- B2 RuGa (Pm-3m, no. 221): HSE06 volume 13 Å³/atom [experimental value: volume 13.64 Å³/atom (diffraction)]
- rock-salt YbSe: HSEsol volume 25 Å³/atom [experimental value: volume 26.09 Å³/atom (diffraction)]
- hexagonal WC (P-6m2): optB88-vdW volume 11 Å³/atom [experimental value: volume 10.38 Å³/atom (diffraction)]
- chalcopyrite CuGaS2: vdW-DF3-opt2 volume 19 Å³/atom [experimental value: volume 18.72 Å³/atom (diffraction)]
- L21 Ru2MnGa: PBE0 volume 13 Å³/atom
- half-Heusler ZrCoSb (F-43m, no. 216): LDA volume 18 Å³/atom
- tetragonal RhGa3 (P42/mnm, no. 136): PET-OMATPES (a learned potential that was trained on r2SCAN), at its own relaxed structure and not DFT's volume 17 Å³/atom [experimental value: RhGa3 (Cmc21): volume 15.56 Å³/atom (diffraction)]
- cubic Na2WO4 (Fd-3m, no. 227): vdW-DF3-opt2 volume 13 Å³/atom [experimental value: volume 13.59 Å³/atom (298 K, diffraction)]
- c-Zr3N4: HSE06+D3 volume 11 Å³/atom [experimental value: volume 10.94 Å³/atom (diffraction)]
- tetragonal HoAu2 (I4/mmm, no. 139): revPBE volume 21 Å³/atom [experimental value: volume 20.15 Å³/atom (diffraction)]
- pyrite-type OsSe2: SCAN volume 17 Å³/atom [experimental value: volume 17.52 Å³/atom (diffraction)]
- Li2Pd3B (P4332): r2SCAN0 volume 13 Å³/atom [experimental value: volume 12.83 Å³/atom (diffraction)]
- aragonite CaCO3 (Pnma, no. 62): HSE06 volume 11 Å³/atom [experimental value: volume 11.35 Å³/atom (diffraction)]
- half-Heusler TiCoSb (F-43m): PBE0 volume 16 Å³/atom
- α-SnO (P4/nmm, no. 129): PBEsol volume 17 Å³/atom [experimental value: volume 17.48 Å³/atom (diffraction)]
- cubic MgS (F-43m, no. 216): PBE volume 23 Å³/atom [experimental value: MgS (Fm-3m): volume 17.61 Å³/atom (diffraction)]
- rhombohedral S: SCAN volume 24 Å³/atom [experimental value: volume 24.10 Å³/atom (diffraction)]
- orthorhombic Pd(IO3)2 (Pbca, no. 61): revPBE (remark: it relaxed far from the starting structure) volume 21 Å³/atom [experimental value: volume 14.76 Å³/atom (293 K, diffraction)]
- monoclinic Ca2AlNbO6 (P21/c, no. 14): LDA volume 11 Å³/atom
- rock-salt RbBr (Fm-3m): revTPSS volume 43 Å³/atom [experimental value: volume 40.65 Å³/atom (diffraction)]
- ScAg2 (I4/mmm): BLYP volume 20 Å³/atom
- calomel (HgCl): RPBE (remark: it relaxed far from the starting structure) volume 45 Å³/atom [experimental value: volume 27.35 Å³/atom (diffraction)]
- pyrite-type OsTe2: r2SCAN+D4 volume 22 Å³/atom [experimental value: volume 21.81 Å³/atom (diffraction)]
- cubic Fe3Si (Fm-3m, no. 225): vdW-DF2 volume 12 Å³/atom [experimental value: volume 11.24 Å³/atom (diffraction)]